First-principles data

crystal & symmetry & system & lab value & functional & remark & volume per atom [Å3/atom] \\
\hline
ordered Si$_{1.5}$Ge$_{1.5}$N$_{4}$ & No. 6 & (001) biaxial strain, ε = -1.5% & - & MACE-MPA-0 (machine-learned potential) & - & 11.4 \\
LiCH3S3 & Pna21 & - & - & r2SCAN+D4 & - & 18.4 \\
MgSiN2 & P-6m2 & - & - & PBE & - & 10.1 \\
BaSnGe3O9 & P-6c2 & +2.4% biaxial strain in the (10-10) plane & unstrained BaSnGe3O9 (P-6c2): volume = 15.04 Å³/atom (diffraction) & rigid-ion Morse (force field) & - & 16.5 \\
CuBiF$_{4}$ & No. 166 & - & - & PET-MAD-S 1.6 (machine-learned potential) & - & 14.0 \\
tetragonal indium monotelluride & No. 140 & - & InTe (Fm-3m): volume = 29.22 Å³/atom (diffraction) & PBE & - & 33.2 \\
lanthanum zinc titanate & No. 148 & (0001) biaxial strain, ε = -1% & unstrained La2ZnTiO6 (P21/c): volume = 12.33 Å³/atom (diffraction) & PBEsol & - & 12.0 \\
HgPbSSe & No. 25 & - & - & r2SCAN & - & 32.5 \\
CoNiSi$_{4}$ & No. 12 & +1.5% uniaxial strain parallel to [001] & - & PBE & - & 13.1 \\
Ta2NbWO8 & C2/m & +1.2% biaxial strain in the (001) plane & - & PBE & - & 11.9 \\
Li$_{3}$SbTe$_{4}$ & No. 221 & - & - & PET-OMat-S (machine-learned potential) & - & 26.7 \\
SrNb$_{3}$O$_{6}$ & No. 160 & - & - & PBE & - & 12.2 \\
TaMoC$_{2}$ & No. 12 & - & - & r2SCAN & - & 10.8 \\
Zn2SeTe & R3m & +3% uniaxial strain along [0001] & - & SevenNet-0 (machine-learned potential) & - & 26.9 \\
ZrPCl & P3m1 & +0.8% biaxial strain in the (0001) plane & - & PBE+D3(BJ) & - & 23.2 \\
body-centered tetragonal zinc oxide & - & - & ZnO (P63mc): volume = 11.90 Å³/atom (298 K, diffraction) & SevenNet-l3i5 (machine-learned potential) & - & 13.0 \\
ZrTi$_{4}$Nb$_{3}$N$_{8}$ & No. 160 & +2% uniaxial strain parallel to [0001] & - & LDA & - & 9.9 \\
TaNb$_{5}$N$_{6}$ & No. 25 & +1% uniaxial strain parallel to [100] & - & PBE & - & 10.9 \\
germanium-III & - & -1.2% uniaxial strain parallel to [110] & unstrained Ge (P43212): volume = 20.45 Å³/atom (diffraction) & CHGNet 0.3.0 (machine-learned potential) & doubtful: it relaxed to a cell whose proportions differ from the given one's by over 8% & 20.9 \\
InSe & P63mc & - & - & PBEsol & - & 30.8 \\
lutetium niobate & No. 65 & - & - & MACE-MPA-0 (machine-learned potential) & - & 13.1 \\
PtPd2NiSi2 & P-4m2 & +1.5% biaxial strain in the (100) plane & - & PET-OMat-S (machine-learned potential) & - & 15.1 \\
PtCu$_{6}$ & No. 166 & (0001) biaxial strain, ε = -1% & - & PBEsol & - & 12.0 \\
HgZnGaP$_{2}$ & No. 10 & - & - & LDA & - & 17.8 \\